Computed values

At the rVV10 level, nevskite (BiSe) (space group P-3m1) (+1.5% uniaxial strain along [1-100], other dimensions held) shows a theoretical band gap E_g of 0.0 eV.
At the LDA level, UNi2In (space group Fm-3m) (+3.6% biaxial strain in the (001) plane) shows a theoretical band gap E_g of 0.0 eV. Experimentally, unstrained UNi2In (MnCu2Al type, Fm-3m) has a band gap of 0 eV (a metal, no gap).
According to LAK, TiSe (space group Pnma) (-1.2% biaxial strain in the (001) plane) has a theoretical band gap E_g of 0.0 eV.
According to HSEsol, RhPbRbF₆ (space group F-43m, cubic) (under an applied pressure of 4 GPa) has a theoretical band gap E_g of 4.1 eV.
According to r²SCAN+D3(BJ), Ca₆SO₂Br₆ (space group P-31m, trigonal) (keeping the Ca₆SO₂Cl₆ lattice) has a theoretical band gap E_g of 3.5 eV.
At the r2SCAN level, SnIrZr (space group P-62m, hexagonal) shows a theoretical band gap E_g of 0.0 eV.
At the HSE06 level, Al₂B₃N₅ (space group I-4m2, tetragonal) shows a theoretical band gap E_g of 3.8 eV.
At the HSE06 level, Al₂IrCoBe₈ (space group P-4m2, tetragonal) ([100] axis strained by +1%, remaining dimensions unchanged) (remark: doubtful: the k-points may have missed a band edge, or a crossing of bands) shows a theoretical band gap E_g of 0.7 eV.
At the HSE06 level, SrHOCl (space group C2/m, monoclinic) shows a theoretical band gap E_g of 6.4 eV.
According to TASK, BaSrSnO4 (space group Cmc21) has a theoretical band gap E_g of 4.4 eV.
According to r2SCAN, GaMn₂VO₆ (space group R3, rhombohedral) ((0001) biaxial strain, ε = +0.8%) has a theoretical band gap E_g of 0.0 eV.
At the PBE0 level, MnBaAs₂O₈ (space group C2/m, monoclinic) shows a theoretical band gap E_g of 3.9 eV.
At the DD-PBE0+SOC level, CS2 (space group P42/mnm) shows a theoretical band gap E_g of 4.9 eV.
At the MGGAC level, δ2-molybdenum mononitride (applied [11-20]–[1-100] shear of +5.4%) shows a theoretical band gap E_g of 0.0 eV. Measurements on unstrained MoN (P63mc) find a band gap of 0 eV (a metal, no gap).
According to DD-r²SCANH, CsBr3 (space group R-3m) has a theoretical band gap E_g of 5.3 eV.
At the HSE06 level, Nb₄Li₃NaO₁₂ (space group Im-3m, cubic) shows a theoretical band gap E_g of 3.0 eV.
According to SCAN, AuSnAs (space group C2) (remark: doubtful: the gap is so narrow that the bands may be crossed or inverted) has a theoretical band gap E_g of 0.1 eV.
According to r2SCAN, Bi₂K₂RbFr₃ (space group P3m1, trigonal) (keeping the Cs₃RbK₂Bi₂ lattice) (remark: doubtful: the gap is so narrow that the bands may be crossed or inverted) has a theoretical band gap E_g of 0.1 eV.
According to HSEsol, AuAg₂K₃As₂ (space group C2/m, monoclinic) ((001) biaxial strain, ε = -2.4%) has a theoretical band gap E_g of 1.3 eV.
At the N12-SX level, C₁₂H₁₂Br₂Cl₂CuN₂ (space group P-1, triclinic) ((001) biaxial strain, ε = +1.5%) shows a theoretical band gap E_g of 3.0 eV.
According to PBEsol, Al₂AuCuSe₄ (space group I-4, tetragonal) has a theoretical band gap E_g of 0.5 eV.
According to B1WC, C₂H₂N₂O (space group Pnma, orthorhombic) (under an applied pressure of 1 GPa) has a theoretical band gap E_g of 5.3 eV.
At the WC level, ZnPdRuCa₂ (space group Imm2, orthorhombic) shows a theoretical band gap E_g of 0.0 eV.
According to GLLB-SC, a two-dimensional crystal of stannic sulfide (+1.2% equibiaxial in-plane strain) has a theoretical band gap E_g of 3.0 eV.